Simulation summary

Task: estimate the GGA-PBE result for β-Li₃PO₄ (+2.4% [001] uniaxial strain).
Answer: atomic volume 10.1 Å3/atom
As measured, unstrained Li3PO4 (Pmn21) has a volume of 9.72 Å³/atom (diffraction).

Q: What does PET-OMat-S (machine-learned potential) give for RuPtS4 (space group Cmmm) (at 9 GPa)?
A: The atomic volume is 17.1 Å3/atom.

Q: What does PET-MAD-S 1.6+D3(BJ) (machine-learned potential) give for α-quartz SiO2 (space group P3221)?
A: The atomic volume is 12.4 Å3/atom.
In experiments on SiO2 (P3221), the volume is 12.55 Å³/atom (diffraction).

Task: estimate the GGA-PBEsol result for Fe₂ZrSi₂ (iron zirconium silicide) (space group I4/mmm) (-2.4% (001) biaxial strain).
Answer: atomic volume 13.2 Å3/atom

Task: estimate the GGA-PBEsol result for intermetallic CoFe (space group Cmmm).
Answer: atomic volume 10.9 Å3/atom
When CoFe (Pm-3m) is measured, the volume is 11.66 Å³/atom (diffraction).

Task: estimate the GGA-PBEsol result for CuRh2O4 (space group Fd-3m) (-1.5% uniaxial strain along [110]).
Answer: atomic volume 10.9 Å3/atom
When unstrained CuRh2O4 (I41/amd) is measured, the volume is 10.76 Å³/atom (295 K, diffraction).

Task: estimate the GGA-PBEsol result for Ta₂W₃C₂N₃ (space group P3m1).
Answer: atomic volume 10.4 Å3/atom

Q: What does GGA-PBEsol give for Ti2ZrCN2 (space group I4/mmm) (-1.5% biaxial strain in the (110) plane)?
A: The atomic volume is 10.3 Å3/atom.

Q: What does vdW-DF-C09 give for CuO (space group P63mc)?
A: The atomic volume is 11.1 Å3/atom.
In the lab, CuO (C2/c) shows a volume of 10.13 Å³/atom (diffraction).

Task: estimate the AM05 result for Sr₂TiNbO₆ (strontium titanium niobium oxide) (space group I4/m) (+3% (001) biaxial strain).
Answer: atomic volume 13.0 Å3/atom

Q: What does SCAN give for rock-salt ScN?
A: The atomic volume is 11.3 Å3/atom.
Experiment gives it a volume of 11.46 Å³/atom (diffraction).

Task: estimate the GGA-PBEsol result for In₂GaSb₃ (indium gallium antimonide) (space group Imm2).
Answer: atomic volume 32.5 Å3/atom

Q: What does GGA-PBE give for Pb2SSe (space group R-3m)?
A: The atomic volume is 28.5 Å3/atom.

Q: What does LDA give for Sn₃SO₆ (space group Cmcm) (at a pressure of 2 GPa)?
A: The atomic volume is 15.1 Å3/atom.

Task: estimate the r2SCAN+rVV10 result for HfZrS2Se2 (space group Pm) (+2.4% uniaxial strain along [010]).
Answer: atomic volume 24.3 Å3/atom

Task: estimate the PET-MAD-S 1.6 (machine-learned potential) result for Sr2CaTi3O9 (space group P4/mmm) (at 4.5 GPa).
Answer: atomic volume 11.5 Å3/atom